As measured, CsTa(BO3)2 (Pmn21) has a volume of 14.41 Å³/atom (diffraction). Within r²SCAN, CsTa(BO₃)₂ [R-3m] is found to have a volume of 14.3 Å³ per atom. RbHTe [R3m, no. 160] was studied in HSE06, where its calculated least direct gap equals 3.39 eV. Within r2SCAN+rVV10, Mg₂Os(CN)₆ [Immm] is found to have a lowest optical vibration of 34 cm⁻¹, a highest vibration at Γ, with the longitudinal shift of 2238 cm⁻¹, a total width of the hyperbolic ranges of 293 cm⁻¹ and a lowest polar vibration of 173 cm⁻¹. Li$_2$CaPbF$_6$ [Fm$\bar{3}$m, no. 225] was studied in HSE06 (remark: without LO-TO splitting), where its highest zone-center phonon equals 497 cm⁻¹.